Calculated properties

- Sr3V2O8 (C2): DFT-PBEsol calculated smallest direct gap 3.765 eV [expt.: Sr3V2O8 (R-3m): band gap = 3.45 eV (powder, 295 K, UV-visible diffuse reflectance)]
- CdIn₂S₄ (#166): vdW-DF-C09 calculated smallest direct gap 0.873 eV [expt.: CdIn2S4 (spinel, Fd-3m): smallest direct gap = 2.62 eV (300 K, allowed transition, optical)]
- ZnAl₄As₄S (#160), -1.2% biaxial strain in the (0001) plane: GW (G₀W₀@r²SCAN) calculated smallest direct gap 2.495 eV
- Al₄AsSb₃ (#160): DFT-HSE06 calculated smallest direct gap 1.078 eV
- h-BN (#194), -1.2% uniaxial strain along [1-100]: LDA (VWN) calculated smallest direct gap 3.438 eV [expt.: BN (hexagonal (layered), P63/mmc): smallest direct gap = 6.42 eV (film, 300 K, photocurrent excitation spectroscopy)]
- C4H5N3O5 (P-1), -2.4% biaxial strain in the (001) plane: r²SCAN+D3(BJ) calculated smallest direct gap 2.845 eV
- Cs₂InBiI₆ (#148): HSE12s calculated smallest direct gap 1.226 eV
- GeBiTe₃ (#148), on the lattice of GeSbTe3: r²SCAN+D3(BJ) calculated smallest direct gap 0.617 eV
- C₄H₂₀B₄Cl₂N₂O₆ (#2): DD-RSH-CAM calculated smallest direct gap 8.330 eV
- KSeO₄ (#2), +1.5% uniaxial strain along [100]: vdW-DF2 calculated smallest direct gap 3.399 eV
- C5H11NO2 (P21/c), at 4 GPa: HSE06+D3(BJ) calculated smallest direct gap 7.520 eV, hole mass (harmonic mean over directions) 3.342 m_e
- Ga₂Al₃BAs₆ (#8), -1.2% biaxial strain in the (010) plane: DFT-PBEsol calculated smallest direct gap 0.522 eV
- C6H28N6S6Ge2 (P-1): mBEEF calculated smallest direct gap 3.074 eV
- Hg2Be2SeTe3 (P3m1), +2.4% biaxial strain in the (10-10) plane: DFT-HSE06 calculated smallest direct gap 0.169 eV
- C14H10N4O4 (P-1), -2.4% uniaxial strain along [100]: HSE06+D3(BJ) calculated smallest direct gap 4.199 eV
- SrHfTeO6 (P312): QSGW calculated smallest direct gap 6.602 eV